DFT results

1. (11-20)-oriented rhombohedral Co₃PdNi surface (space group R3m), 8.9 Å slab: HSE (remark: doubtful: the run may have ended in a false, metastable or unconverged electronic or spin state) magnetic moment 1.41 μB/atom
2. hexagonal Mg₂RhGa (space group P6₃/mmc), aluminum substitutional on gallium, 1 in every 8 substituted: r2SCAN+SOC near-Fermi-level density of states (DOS, window half-width ≈ 0.4 eV) 0.497 states/eV per atom
3. orthorhombic diindium trisulfide (In₂S₃) (space group Pbam), nanosheet, number of layers: 2: r2SCAN+D3(BJ) harmonic mean of the directional hole effective masses 0.582 m_e
4. Sr2PbO4-type dicadmium stannate, aluminum substitutional on tin, 1 in every 4 substituted: r²SCAN computed widest gap in the density of states around EF 1.186 eV, computed energy separation between the highest filled and lowest empty states 0.000 eV
5. orthorhombic yttrium orthotantalate (YTaO₄) (space group Pmn2₁): r²SCAN mean atomic volume 12.7 Å3/atom; vs observed: YTaO4 (P2/c): volume = 12.21 Å³/atom (diffraction)
6. tetragonal Ca₂MgAg₄Al₃ (space group P-4m2), manganese substitutional on magnesium, 1 in every 4 substituted: GGA-PBEsol ΔE_sub 1.29 eV
7. AlVO4 (space group F-43m), S substituting for O, 1 in 16: DD-RSH-CAM computed widest gap in the density of states around EF 6.303 eV, computed energy separation between the highest filled and lowest empty states 6.303 eV
8. orthorhombic NbW₃S₆Se₂ (space group Imm2): GFN1-xTB (tight binding) near-Fermi-level density of states (DOS, window half-width ≈ 0.4 eV) 0.434 states/eV per atom
9. (001)-oriented monoclinic Nb₂W₈Mo surface (space group C2/m), 6.8 Å slab: r²SCAN surface energy σ 3.76 J/m²
10. trigonal SnPt₄Se₁₀ (space group P-3m1), bismuth substitutional on tin, 1 in every 4 substituted: r2SCAN+D3(BJ) near-Fermi-level density of states (DOS, window half-width ≈ 0.4 eV) 0.157 states/eV per atom
11. ZrPd14Au (space group P4/mmm), neutral Zr-on-Pd antisite (site 5 of 5), 32-atom cell: HISS near-Fermi-level density of states (DOS, window half-width ≈ 0.4 eV) 0.406 states/eV per atom
12. rhombohedral Ca₃Pd₂Ag₇ (space group R-3m): GGA-PBEsol bulk modulus 83 GPa
13. rhombohedral LaIrAl₂ (space group R3m): r²SCAN E_form -0.79 eV atom⁻¹
14. B2 PdAl (space group Pm-3m), Hg substituting for Al, 1 in 16: AM05 (remark: doubtful: it includes the strain energy of another functional's geometry) ΔE_sub 1.44 eV
15. In3Ga3PSb5 (space group Cm): HSE E_form -0.24 eV atom⁻¹
16. In4AlP2Sb3 (space group Cm), (010) surface, 6.5 Å film: GGA-PBEsol electron affinity 4.63 eV
17. monoclinic BiSb₃SeTe₅ (space group Pm): r2SCAN+D3(BJ) (remark: doubtful: the gap is so narrow that the bands may be inverted) average electron effective mass 0.11 m_e
18. tetragonal ordered Hf₀.₇₅Zr₀.₂₅PtPd₂ (space group I4/mmm): PET-OMAD-S (machine-learned potential) shear modulus (VRH average) 96.50 GPa, VRH Young's modulus 248.6 GPa, highest Gamma-point phonon wavenumber of the calculated cell 192.9 1/cm, mixing energy relative to HfPtPd₂ and ZrPtPd₂ in the P4/mmm structure -0.426 meV/atom, Poisson's ratio (Hill) 0.288, longitudinal wave speed cL in a polycrystal 4.645 km/s
19. NbPdSi (space group Pnma): r2SCAN+D3(BJ)-ATM near-Fermi-level density of states (DOS, window half-width ≈ 0.4 eV) 0.523 states/eV per atom
20. hexagonal YPtPdIn (space group P6₃mc), neutral platinum monovacancy, 32 atoms/cell: r2SCAN+SOC near-Fermi-level density of states (DOS, window half-width ≈ 0.4 eV) 0.513 states/eV per atom
21. trigonal La₆RhSn₂ (space group P31m), neutral native rhodium interstitial, 27 atoms/cell: GGA-PBEsol near-Fermi-level density of states (DOS, window half-width ≈ 0.4 eV) 1.064 states/eV per atom
22. NbVCu2Ge4 (space group P4mm), Ta substituting for V, 1 in 4: r²SCAN unit cell dimension a 3.648 Å, lattice constant c 8.834 Å, mean dopant–neighbour distance over the 12 closest atoms 2.795 Å, relative change in volume per atom 1.056 %
23. orthorhombic VW₄Si₁₀ (space group Fmmm), neutral silicon monovacancy (next to 5 Si, 1 V and 4 W), 45-atom host supercell, chemical potentials taken from the elemental phases: GGA-PBEsol defect formation energy 3.03 eV
24. tetragonal V₅Te₄ (space group I4/m): r²SCAN (remark: doubtful) magnetic moment 0.96 μB/atom
25. La3PAs2 (space group Immm), (100) surface, 8.6 Å film: GGA-PBEsol electron affinity 3.28 eV
26. tetragonal ordered KLiS₀.₅Se₀.₅ (space group P4mm), phosphorus substitutional on sulfur, 1 in every 4 substituted: r²SCAN ΔE_sub 3.34 eV
27. (110)-oriented tetragonal TiTaNbRu₃ surface (space group P4mm), 4.3 Å slab: HSE03 (remark: doubtful: it includes the strain energy of another functional's geometry) surface energy σ 2.45 J/m²
28. (11-20)-oriented rhombohedral NaCd₄P₃ surface (space group R-3m), 4.3 Å slab: sX-LDA electron affinity 3.00 eV
29. Sn3AsTe2 (space group P-1), Cl substituting for Te, 1 in 12: HSE near-Fermi-level density of states (DOS, window half-width ≈ 0.4 eV) 0.330 states/eV per atom
30. triclinic Pd₃Se (space group P1), neutral palladium monovacancy (9-fold site), supercell of 32 atoms, under selenium-rich conditions: HSE (remark: doubtful: it includes the strain energy of another functional's geometry) defect formation energy 0.62 eV
31. La2Au4CuGa3 (space group P-4m2): rSCAN near-Fermi-level density of states (DOS, window half-width ≈ 0.4 eV) 0.521 states/eV per atom
32. (11-20)-oriented rhombohedral PbSnPo₂ surface (space group R-3m), 9.2 Å slab: HISS electron affinity 3.94 eV